DFT results

TiTa2 [P-3m1]
functional: PBEsol
average volume per atom: 17.3 A^3/atom

PbCaZr2O6 [I-42m]
functional: LDA
average volume per atom: 13.1 A^3/atom

CaCu5-type LaCu5
functional: r2SCAN
average volume per atom: 15.6 A^3/atom

NaCl-type tin monosulfide
functional: LDA
average volume per atom: 23.1 A^3/atom
lab value: volume 24.39 Å³/atom (diffraction)

gamma titanium aluminide
functional: EAM (force field)
average volume per atom: 16.7 A^3/atom

CdHgZn2S4 [Cm]
functional: Stillinger-Weber (force field)
average volume per atom: 22.2 A^3/atom

titanium dioxide (TiO2) [P3221]
functional: PBEsol
average volume per atom: 19.7 A^3/atom
lab value: TiO2 (P42/mnm): volume 10.41 Å³/atom (diffraction)

FeCoAl2 [Fm-3m]
functional: r2SCAN
average volume per atom: 11.4 A^3/atom

monoclinic zinc tungstate
functional: vdW-DF
average volume per atom: 11.8 A^3/atom
lab value: volume 11.03 Å³/atom (diffraction)

Ti3HfCN3 [R3m]
functional: PET-OMat-S (machine-learned potential)
average volume per atom: 10.3 A^3/atom

ordered W0.5Mo0.5O3 [Pmn21]
functional: rev-vdW-DF2
average volume per atom: 12.7 A^3/atom

ZrRuSi [P-62m]
functional: MACE-MPA-0 (machine-learned potential)
average volume per atom: 16.2 A^3/atom
lab value: volume 15.78 Å³/atom (diffraction)

theta-alumina
functional: WC
average volume per atom: 9.5 A^3/atom
lab value: volume 9.37 Å³/atom (diffraction)

Cs2LiVS4 [Fddd]
functional: PBE
average volume per atom: 31.9 A^3/atom
lab value: volume 29.98 Å³/atom (diffraction)

AlBN2 [Amm2]
functional: rVV10
average volume per atom: 11.2 A^3/atom

Ru3HgC [R-3m]
functional: PBE
average volume per atom: 13.8 A^3/atom

TaW3 [Cmmm]
functional: EAM (force field)
average volume per atom: 16.3 A^3/atom

diamond cubic silicon
functional: GFN1-xTB (tight binding)
average volume per atom: 22.0 A^3/atom
lab value: volume 20.02 Å³/atom (diffraction)

MoSeTe [P63mc]
functional: PET-OMat-S+D3(BJ) (machine-learned potential)
average volume per atom: 21.8 A^3/atom

Ni3In2Sb2 [C2/m]
functional: PBEsol
average volume per atom: 17.7 A^3/atom

tetradymite-type Sb2SeTe2
functional: PBE+D3(BJ)
average volume per atom: 29.5 A^3/atom
lab value: volume 30.32 Å³/atom (302 K, diffraction)

Na2Li2AgCl3Br2 [Imm2]
functional: PET-MAD-S 1.6 (machine-learned potential)
average volume per atom: 21.6 A^3/atom

wurtzite InN [P63mc]
functional: PBE
average volume per atom: 16.3 A^3/atom
lab value: volume 15.39 Å³/atom (diffraction)

ordered InBr0.75Cl0.25 [Cm]
functional: r2SCAN
average volume per atom: 32.0 A^3/atom

MgAl2 [P-3m1]
functional: PBE
average volume per atom: 18.5 A^3/atom

WMo [Cmmm]
functional: r2SCAN
average volume per atom: 15.8 A^3/atom

FeCo2Pd2 [C2/m]
functional: PET-OMat-S (machine-learned potential)
average volume per atom: 13.0 A^3/atom

Si2CGe [Pmn21]
functional: PBE
average volume per atom: 15.0 A^3/atom

PtNiGe2 [P21/m]
functional: MACE-MPA-0 (machine-learned potential)
average volume per atom: 15.4 A^3/atom

ordered Al0.25In0.75Se [P1]
functional: PET-MAD-S 1.6+D3(BJ) (machine-learned potential)
average volume per atom: 26.5 A^3/atom

AgCuNiSn [Pmn21]
functional: MACE-MPA-0 (machine-learned potential)
average volume per atom: 15.4 A^3/atom

RuPt [P-6m2]
functional: PET-OMat-S (machine-learned potential)
average volume per atom: 14.7 A^3/atom